First-principles data

crystal  symmetry  system  measured  functional  result
SmBiW<sub>2</sub>O<sub>9</sub> (samarium bismuth tungsten oxide)  Pnma  -  a = 32.38, b = 5.664, c = 3.996 Å (293 K, diffraction, on the paper's own axes)  vdW-DF3-opt2  lattice parameter a 32.558 Å; lattice constant b 5.687 Å; cell length c 3.981 Å
B2 ScCu  -  -  a = 3.257 Å (experimental lattice constant quoted from earlier work)  revPBE  lattice parameter a 3.286 Å
CaMgSi (calcium magnesium silicide)  Pnma  -  -  PBE+D3  formation energy from the elements -0.49 eV atom⁻¹
C15 CaAl<sub>2</sub>  -  -  a = 8.02 Å (C15 Laves)  optB86b-vdW  lattice parameter a 7.960 Å
Mn2SiO4  Pnma  -  a = 10.596, b = 6.257, c = 4.902 Å (diffraction, on the paper's own axes)  rev-vdW-DF2  lattice parameter a 10.517 Å; lattice constant b 6.255 Å; cell length c 4.910 Å
ZnAl2O4 spinel  Fd-3m  on the r2SCAN structure  -  LC-ωPBE  computed electronic band gap 11.64 eV
antifluorite K<sub>2</sub>Te  -  -  -  r²SCANh  computed electronic band gap 3.06 eV
NaV<sub>2</sub>O<sub>4</sub> (sodium vanadium oxide)  C2/c  -  -  revTPSS  formation energy from the elements -2.28 eV atom⁻¹